DFT results

- Zr2Ga3 intermetallic [Cmcm, No. 63]: optB86b-vdW N(E) within ~0.2 eV of EF 0.463 states/eV per atom
- AlBSb2 [R3m, No. 160], (10-10) biaxial strain, ε = +2.25%: DFT-r2SCAN N(E) within ~0.2 eV of EF 0.023 states/eV per atom, mean in-plane stress (negative in compression) 3.358 GPa
- zirconium molybdenum chromium carbide (Zr2Mo2CrC5) [R3m, No. 160], +2% [0001] uniaxial strain: BEEF-vdW N(E) within ~0.2 eV of EF 0.301 states/eV per atom, spin polarisation in the vicinity of the Fermi level 5.38 %, maximum site-projected spin moment 2.093 μB
- inverse perovskite Sr3GeO [Pnma, No. 62], +2.4% strain along [010], no Poisson relaxation: DFT-HSE06 (remark: doubtful: the k-mesh, or the interpolation on it, may be too coarse) computed minimum direct band gap 0.783 eV
- Nb2Co3Al intermetallic [Cmmm, No. 65]: DFT-r2SCAN density 8.223 g/cm³, mean nearest-neighbour distance 2.477 Å, lattice parameter along the a axis 4.245 Å, cell length b 13.29 Å, length of lattice vector c 2.790 Å, average distance from the Nb site to its 8 nearest neighbors 2.638 Å
- yttrium tantalum oxide (YTaO4) [Cmc2_1, No. 36], +1.5% [001] uniaxial strain: DFT-PBEsol ΔE vs. the undeformed cell 1.693 meV per atom, stress along the uniaxial loading direction (positive for tension) 2.979 GPa
- ordered TiRhSb0.75As0.25 [P-43m, No. 215]: SOGGA cell volume per atom 17.9 A^3/atom
- Ti2Nb4Ni9 intermetallic [Cm, No. 8]: DFT-HSE06 N(E) within ~0.4 eV of EF 0.627 states/eV per atom
- ordered NbMo0.5W0.5PtAl5 [Fmm2, No. 42], under an applied pressure of 2.5 GPa: DFT-r2SCAN N(E) within ~0.4 eV of EF 0.410 states/eV per atom
- Fe4NiGa2 intermetallic [R-3m, No. 166], (0001) biaxial strain, ε = +1.5%: DFT-PBEsol (remark: doubtful) ΔE vs. the undeformed cell 6.813 meV per atom
- palmierite-type Nb2Ba3O8, (0001) biaxial strain, ε = -1%: PET-OMat-S+D3(BJ) (machine-learned potential) ΔE vs. the undeformed cell 1.026 meV per atom, mean in-plane stress (negative in compression) -0.944 GPa
- Al2Zn3S5Se [R3, No. 146], (0001) biaxial strain, ε = +3%: DFT-PBEsol strong optical absorption onset E_onset at 10 μm⁻¹ 3.336 eV, spectral reflectance at 589 nm 21.50 %, n(589 nm) 2.729, optical extinction coefficient at a wavelength of 589 nm 0.013, n(193 nm) 2.435, optical extinction coefficient at a wavelength of 193 nm 1.933
- MnCo2Cu4Pt intermetallic [Fmm2, No. 42]: DFT-PBEsol cell volume per atom 11.9 A^3/atom
- Co3AuIn5Sn3 intermetallic [Cm, No. 8]: DFT-r2SCAN N(E) within ~0.4 eV of EF 0.617 states/eV per atom
- AlCo [Pnma]: BEEF-vdW N(E) within ~0.2 eV of EF 0.941 states/eV per atom
- ordered Ga0.5Al0.5P0.25As0.75 [P3m1, No. 156]: PBEsol+D3(BJ) hole effective mass (harmonic mean over directions) 0.207 m_0
- ordered Ta0.5Nb0.5O2 [R3m, No. 160]: PBEsol+DMFT maximum long-time d-shell magnetic moment in the paramagnetic phase 0.210 μB, instantaneous d-shell moment (maximum over sites) 1.432 μB, quasiparticle mass enhancement 1.090
- cadmium iodide (CdI3) [C2, No. 5], (100) biaxial strain, ε = +1.6%: mBEEF hole effective mass (harmonic mean over directions) 1.744 m_0, median optical transition energy E_med 5.319 eV
- CrIBr2 [C2, No. 5], ferromagnetic order: r2SCAN+rVV10 heat of formation -1.18 eV per atom [expt.: CrIBr2 (phase not stated): formation enthalpy = -79 kcal/mol (298 K)]
- potassium scandium bismuth oxide (KScBi2O6) [R3, No. 146]: DFT-r2SCAN hole effective mass (harmonic mean over directions) 1.099 m_0, GH 44.58 GPa, Young's modulus E in the Hill approximation 117.4 GPa, elastic stiffness coefficient c11 198.7 GPa, elastic stiffness coefficient c12 105.2 GPa
- niobium germanide (NbGe) [Immm, No. 71], +1.5% [100] uniaxial strain: DFT-PBEsol N(E) within ~0.2 eV of EF 0.300 states/eV per atom, average Fermi velocity 3.227 10⁵ m/s, ΔE vs. the undeformed cell 1.369 meV per atom, stress along the uniaxial loading direction (positive for tension) 1.991 GPa
- niobium carbide (Nb2C) [P-3m1, No. 164], (10-10) biaxial strain, ε = +1.5%: LAK N(E) within ~0.2 eV of EF 0.291 states/eV per atom, average Fermi velocity 3.714 10⁵ m/s
- Bi2Se2Te [R3m, No. 160]: GFN1-xTB (tight binding) K0 49 GPa
- CaC2 [P42/mnm]: DFT-PBEsol heat of formation 0.12 eV per atom [expt.: CaC2 (α): formation enthalpy = -62.8 kJ/mol (298 K)]
- higher manganese silicide Mn4Si7: DFT-r2SCAN computed minimum direct band gap 1.058 eV [expt.: Mn4Si7 (P-4c2): smallest direct gap = 0.9 eV (film, optical absorption)]
- LaPb intermetallic [Pm-3m, No. 221], lattice fixed to that of LaIn: r2SCAN+rVV10 N(E) within ~0.2 eV of EF 1.309 states/eV per atom, average Fermi velocity 4.186 10⁵ m/s
- K2SiAsP [Ima2, No. 46]: AM05 electron band mass 0.75 m_0
- C6H6N4O2 [P-1, No. 2], under an applied pressure of 2 GPa: r2SCAN+D3(BJ) computed electronic band gap 2.60 eV
- YLaO2Te [I4mm, No. 107], (001) biaxial strain, ε = -1.6%: BLYP computed electronic band gap 1.76 eV
- TbPtSb [F-43m]: PET-OMat-S (machine-learned potential) heat of formation -1.21 eV per atom
- C5H9F4Hg2NO2 [P1, No. 1]: r2SCAN+rVV10 electron band mass 1.36 m_0
- ordered Zr0.75Ti0.25As [P3m1, No. 156]: DFT-PBEsol cell volume per atom 19.1 A^3/atom